Task: estimate the LDA result for CdMg5Se6 in P3m1.
Answer: elastic tensor component C44 13.87 GPa

Q: What does SevenNet-0 (machine-learned potential) give for YScAlN3 in P3m1?
A: The elastic tensor component C44 is 106.1 GPa.

Task: estimate the PET-OMat-S (machine-learned potential) result for In6As5Sb in P3m1.
Answer: elastic tensor component C44 18.80 GPa, Poisson's ratio (Voigt–Reuss–Hill average) 0.290 and hardness (Vickers, empirical estimate) 3.322 GPa

Q: What does PET-OMat-S (machine-learned potential) give for Ru2CoPtAl4 in P4/mmm?
A: The elastic tensor component C44 is 104.1 GPa, the Poisson's ratio (Voigt–Reuss–Hill average) is 0.280, the longitudinal wave speed c_L in a polycrystal is 5.968 km s⁻¹, the S-wave velocity of the polycrystalline material is 3.298 km s⁻¹ and the Debye temperature Θ_D from the average sound velocity is 461.2 K.

Task: estimate the EAM (force field) result for Ti2AgCu in P4mm (remark: doubtful: it relaxed to a cell whose proportions differ from the given one's by over 8%).
Answer: elastic tensor component C44 68.46 GPa

Task: estimate the MACE-MPA-0 (machine-learned potential) result for Cs2NO8I in I-4m2.
Answer: elastic tensor component C44 3.45 GPa

Task: estimate the MACE-MPA-0 (machine-learned potential) result for PdNi in P-6m2.
Answer: elastic tensor component C44 56.58 GPa, Poisson's ratio (Voigt–Reuss–Hill average) 0.329, longitudinal wave speed c_L in a polycrystal 4.988 km s⁻¹, S-wave velocity of the polycrystalline material 2.518 km s⁻¹ and Debye temperature Θ_D from the average sound velocity 354.2 K

Q: What does PET-MAD-S 1.6 (machine-learned potential) give for Al4P3As in R3m?
A: The elastic tensor component C44 is 39.98 GPa, the Poisson's ratio (Voigt–Reuss–Hill average) is 0.253, the hardness (Vickers, empirical estimate) is 6.853 GPa, the longitudinal wave speed c_L in a polycrystal is 7.109 km s⁻¹, the S-wave velocity of the polycrystalline material is 4.090 km s⁻¹ and the Debye temperature Θ_D from the average sound velocity is 489.4 K.

Q: What does SevenNet-l3i5 (machine-learned potential) give for HfWN2 in P-6m2 (remark: doubtful: it relaxed to a cell whose proportions differ from the given one's by over 8%)?
A: The elastic tensor component C44 is 116.3 GPa, the Poisson's ratio (Voigt–Reuss–Hill average) is 0.397, the longitudinal wave speed c_L in a polycrystal is 5.631 km s⁻¹, the S-wave velocity of the polycrystalline material is 2.329 km s⁻¹ and the Debye temperature Θ_D from the average sound velocity is 353.1 K.

Task: estimate the r²SCAN+D3(BJ)-ATM result for zinc silicon nitride in P3m1.
Answer: elastic tensor component C44 78.38 GPa

As measured, Co (Im-3m) has an ordered moment of 1.7 μB (film, for Co). As measured, Co (P63/mmc) has a Poisson's ratio of 0.32 (single crystal, Voigt-Reuss average of measured single-crystal constants), a transverse speed of sound of 3000 m/s and a Debye temperature of 452 K (calorimetric). As measured, Co (hcp, P63/mmc) has a longitudinal speed of sound of 5730 m/s, or 5.73 km/s (293 K).
Task: estimate the r²SCAN result for Co in Im-3m.
Answer: elastic tensor component C44 156.3 GPa, largest single-site spin moment (m_max) 1.970 μB, Poisson's ratio (Voigt–Reuss–Hill average) 0.283, longitudinal wave speed c_L in a polycrystal 6.216 km s⁻¹, S-wave velocity of the polycrystalline material 3.417 km s⁻¹ and Debye temperature Θ_D from the average sound velocity 510.7 K

Task: estimate the PET-OMat-S (machine-learned potential) result for K5AuSb2 in R-3m.
Answer: elastic tensor component C44 3.58 GPa

Task: estimate the PET-MAD-S 1.6+D3(BJ) (machine-learned potential) result for HfZrTiS6 in R3.
Answer: elastic tensor component C44 10.48 GPa and Poisson's ratio (Voigt–Reuss–Hill average) 0.234

Q: What does PET-OMat-S (machine-learned potential) give for CuCrAsBr in R3m?
A: The elastic tensor component C44 is 16.58 GPa, the Poisson's ratio (Voigt–Reuss–Hill average) is 0.345, the longitudinal wave speed c_L in a polycrystal is 3.687 km s⁻¹, the S-wave velocity of the polycrystalline material is 1.792 km s⁻¹ and the Debye temperature Θ_D from the average sound velocity is 218.4 K.

Task: estimate the SevenNet-l3i5+D3(BJ) (machine-learned potential) result for InGa5Al2Se8 in P3m1.
Answer: elastic tensor component C44 6.48 GPa and Poisson's ratio (Voigt–Reuss–Hill average) 0.311

Q: What does PET-OMat-S (machine-learned potential) give for BeZn4Se5 in I-4m2?
A: The elastic tensor component C44 is 39.85 GPa, the Poisson's ratio (Voigt–Reuss–Hill average) is 0.281, the longitudinal wave speed c_L in a polycrystal is 4.479 km s⁻¹, the S-wave velocity of the polycrystalline material is 2.472 km s⁻¹ and the Debye temperature Θ_D from the average sound velocity is 291.4 K.

Q: What does MACE-MPA-0 (machine-learned potential) give for TiMoN2 in P-6m2?
A: The elastic tensor component C44 is 86.12 GPa.

Q: What does SevenNet-l3i5 (machine-learned potential) give for Sc4O3S3 in R32?
A: The elastic tensor component C44 is 43.56 GPa, the Poisson's ratio (Voigt–Reuss–Hill average) is 0.337, the longitudinal wave speed c_L in a polycrystal is 6.705 km s⁻¹, the S-wave velocity of the polycrystalline material is 3.325 km s⁻¹ and the Debye temperature Θ_D from the average sound velocity is 440.3 K.

Task: estimate the PET-OMAD-S (machine-learned potential) result for Ti3CN2 in P-3m1.
Answer: elastic tensor component C44 199.0 GPa, Poisson's ratio (Voigt–Reuss–Hill average) 0.228, longitudinal wave speed c_L in a polycrystal 9.633 km s⁻¹, S-wave velocity of the polycrystalline material 5.719 km s⁻¹ and Debye temperature Θ_D from the average sound velocity 891.2 K

Q: What does PET-OMat-S (machine-learned potential) give for TiSi2C3 in P63mc?
A: The elastic tensor component C44 is 51.36 GPa and the Poisson's ratio (Voigt–Reuss–Hill average) is 0.284.

Task: estimate the MACE-MPA-0+D3(BJ) (machine-learned potential) result for Zn2GaIn3O8 in R-3m.
Answer: elastic tensor component C44 56.45 GPa, Γ-point frequency of the computational cell's topmost phonon branch 594.9 1/cm, Poisson's ratio (Voigt–Reuss–Hill average) 0.321, longitudinal wave speed c_L in a polycrystal 5.940 km s⁻¹, S-wave velocity of the polycrystalline material 3.051 km s⁻¹ and Debye temperature Θ_D from the average sound velocity 439.9 K

Q: What does SevenNet-0 (machine-learned potential) give for CoPtNi in P3m1?
A: The elastic tensor component C44 is 67.84 GPa and the Poisson's ratio (Voigt–Reuss–Hill average) is 0.360.

In experiments on Sn3N4 (Fd-3m), the Vickers hardness is 11 GPa (load 1 N).
Q: What does GGA-PBEsol give for beta-tin nitride?
A: The elastic tensor component C44 is 33.88 GPa, the Poisson's ratio (Voigt–Reuss–Hill average) is 0.375, the hardness (Vickers, empirical estimate) is 4.737 GPa, the longitudinal wave speed c_L in a polycrystal is 5.155 km s⁻¹, the S-wave velocity of the polycrystalline material is 2.306 km s⁻¹ and the Debye temperature Θ_D from the average sound velocity is 303.8 K.

Q: What does GFN1-xTB (tight binding) give for Sn2Ge7Si3 in P3m1?
A: The elastic tensor component C44 is 21.91 GPa, the Poisson's ratio (Voigt–Reuss–Hill average) is 0.324 and the hardness (Vickers, empirical estimate) is 4.130 GPa.